First-principles data

- monoclinic AsS₂ (C2), two-dimensional structure, 1 ML: rVV10 valence band maximum below the vacuum level 5.80 eV
- Cs4RhO4 (C2/m), (010) surface, 13.2 Å film: HSE06 valence band maximum below the vacuum level 4.31 eV
- ordered PtS₁.₅Se₀.₅, S_Se[0] in a sheet, calculated in a cell of 36 atoms: r²SCAN (remark: doubtful) valence band maximum below the vacuum level 6.39 eV
- rhombohedral AcGaF₆ (R3̄m), (112̄0) face, t_film = 3.6 Å: HSE06 valence band maximum below the vacuum level 10.39 eV
- trigonal Ga₃AlPAs₃ (P3m1), (112̄0) face, t_film = 7.9 Å: HISS+SOC valence band maximum below the vacuum level 5.96 eV
- orthorhombic strontium tin oxide (SrSnO₃) (Cmcm), (110) face, t_film = 12.2 Å: PBEsol valence band maximum below the vacuum level 4.97 eV; vs measured: SrSnO3 (Pnma): ionisation energy 7.923 eV (film, 11 nm, in situ UPS)
- Hf3Zr2S2Se8 (Cm), sheet, 2 layers: LDA valence band maximum below the vacuum level 5.92 eV
- Ac₂SnAt₂, Ge_Sn in a sheet, 1 of 7 replaced: r²SCAN valence band maximum below the vacuum level 4.58 eV